NaLiSiH$_6$(110) (F-43m), d$_{slab}$ = 10.0 Å
functional: DFT-LDA
ionization potential (IP): 4.7 eV

LaIn$_3$(111) (Pm-3m), d$_{slab}$ = 8.3 Å
functional: vdW-DF-C09
remark: doubtful: it includes the strain energy of another functional's geometry
surface formation energy: 1.0 J m-2

rock-salt SrO (Fm-3m), (001) surface, 13.0 Å film
functional: DFT (PBE)
surface formation energy: 0.5 J m-2

GaAlP$_2$(11-20) (R3m), d$_{slab}$ = 3.9 Å
functional: PBE+D3(BJ)
remark: doubtful: it includes the strain energy of another functional's geometry
surface formation energy: 0.9 J m-2

TiMoS$_4$ (P-6m2), As$_{\mathrm{S}}$ (next to 3 Ti), 1 of 16 replaced
functional: PBE+D3(BJ)
substitution energy E$_{sub}$: 2.2 eV

Ta$_2$Te$_3$S (P3m1)
functional: r2SCAN meta-GGA
remark: doubtful: it includes the strain energy of another functional's geometry
formation energy from the elements: -0.5 eV per atom

Sc$_2$InGaO$_6$ (P-3m1), neutral Ga$_{\mathrm{i}}$, 30-atom host supercell, chemical potentials taken from the elemental phases
functional: DFT (PBE)
remark: doubtful
defect formation enthalpy ΔH$_f$: 1.3 eV

PdNiGeSi(010) (P2$_1$/m), d$_{slab}$ = 5.1 Å
functional: DFT (PBEsol)
surface formation energy: 1.5 J m-2

Cs$_2$AuCuO$_2$(010) (C2/m), d$_{slab}$ = 11.6 Å
functional: MACE-MPA-0 (machine-learned potential)
surface formation energy: 0.2 J m-2

Ca4SnPbO8 (P2/m)
functional: r2SCAN+rVV10
calculated energy gap: 2.5 eV

GeCSi$_6$ (Pm)
functional: revPBE
D(E) averaged from about 0.4 eV below to about 0.4 eV above E$_F$: 0.093 states/eV per atom

ZnCdC$_2$O$_6$ (R-3)
functional: HSE06@PBE
calculated energy gap: 5.3 eV

In4Ga2As5P (Cm)
functional: rSCAN
remark: doubtful: it includes the strain energy of another functional's geometry
enthalpy of mixing ΔH$_{mix}$ from the Imm2 end members In$_2$GaP$_3$ and In$_2$GaAs$_3$: 5.652 meV per atom

BaSr (Pm-3m)
functional: DFT (PBE)
density: 3.169 g cm⁻³
average nearest-neighbor distance ⟨d$_{NN}$⟩: 4.246 Å
mean separation ⟨d⟩ between strontium and its 8 closest neighbors: 4.246 Å
mean separation ⟨d⟩ between barium and its 8 closest neighbors: 4.246 Å

CaFe$_2$P$_2$(100) (I4/mmm), d$_{slab}$ = 7.6 Å
functional: r2SCAN meta-GGA
remark: doubtful
D(E) averaged from about 0.2 eV below to about 0.2 eV above E$_F$: 0.504 states/eV per atom
spin polarisation in the vicinity of the Fermi level: -38.26 %
maximum site-projected spin moment: 1.973 μB

TiMoAl$_6$ (P4/mmm), Sc$_{\mathrm{Ti}}$, biaxial ε$_∥$ = -1.2% on (001), doping level 1/4
functional: DFT (PBEsol)
D(E) averaged from about 0.4 eV below to about 0.4 eV above E$_F$: 0.339 states/eV per atom

B$_2$Te$_5$ (I4/m), Ge$_{\mathrm{B}}$, 1 of 8 replaced
functional: HSE06+D3(BJ)
calculated gap between the highest occupied and lowest unoccupied levels: 0.000 eV

In$_2$GaAs$_2$Sb(100) (Imm2), d$_{slab}$ = 6.5 Å
functional: r2SCAN meta-GGA
ionization potential (IP): 5.1 eV

ZnSiN$_2$(11-20) (P3m1), d$_{slab}$ = 7.6 Å
functional: DFT (PBE)
electron affinity χ: 4.1 eV

SiC(11-20) (R-3m), d$_{slab}$ = 9.3 Å
functional: non-SCC DFTB (tight binding)
surface formation energy: 2.3 J m-2
measured: SiC (phase not stated): mean surface energy 2.8 J/m² (ceramic)

BiSb(001) (P2/c), d$_{slab}$ = 9.6 Å
functional: DFT (PBEsol)
surface formation energy: 0.3 J m-2

Au$_2$InGa$_2$ (P6$_3$/mmc)
functional: DFT (PBEsol)
average volume per atom: 20 Å3/atom

HfPtSe2Te2 (P3m1), Bi substituting for Te (next to 3 Pt), 1 in 8
functional: rev-vdW-DF2
D(E) averaged from about 0.4 eV below to about 0.4 eV above E$_F$: 0.340 states/eV per atom

Mg$_2$Cd$_2$SeTe$_3$ (C2), Sb$_{\mathrm{Te}}$ (site 1 of 2), with 8.33% antimony
functional: r2SCAN meta-GGA
remark: doubtful
total spin magnetic moment of the cell: 0.333 μB
maximum site-projected spin moment: 0.085 μB

InAlP$_2$ (P-4m2), Sn$_{\mathrm{Al}}$, 1 of 8 replaced
functional: DFT (PBEsol)
substitution energy E$_{sub}$: 2.0 eV

CaF2 (Fm-3m)
functional: HSE06@PBE
calculated E$_g$^dir: 9.746 eV
measured: smallest direct gap 12.1 eV (far-UV reflectance)

HfZrTiN$_3$(010) (Imm2), d$_{slab}$ = 6.7 Å
functional: r2SCAN meta-GGA
remark: doubtful: it includes the strain energy of another functional's geometry
surface formation energy: 1.6 J m-2

InNbO$_4$(001) (P2/c), d$_{slab}$ = 5.1 Å
functional: DFT-LDA
ionization potential (IP): 7.0 eV

CaGa3Si (I4mm)
functional: MACE-MPA-0 (machine-learned potential)
remark: doubtful: the cell and its end members may not have kept one structure
enthalpy of mixing ΔH$_{mix}$ from the C2/m end members CaGa$_4$ and CaSi$_4$: 22.46 meV per atom

MgCdCl4 (C2/m, #12), sheet, 2L
functional: PBE+D3
ionization potential (IP): 7.9 eV

PbSnTe3 (R3m), (11-20) surface, 6.5 Å film
functional: DFT (PBE)
electron affinity χ: 4.4 eV

vacancy-ordered double perovskite Cs$_2$ZrI$_6$
functional: DFT (PBEsol)
formation energy from the elements: -1.5 eV per atom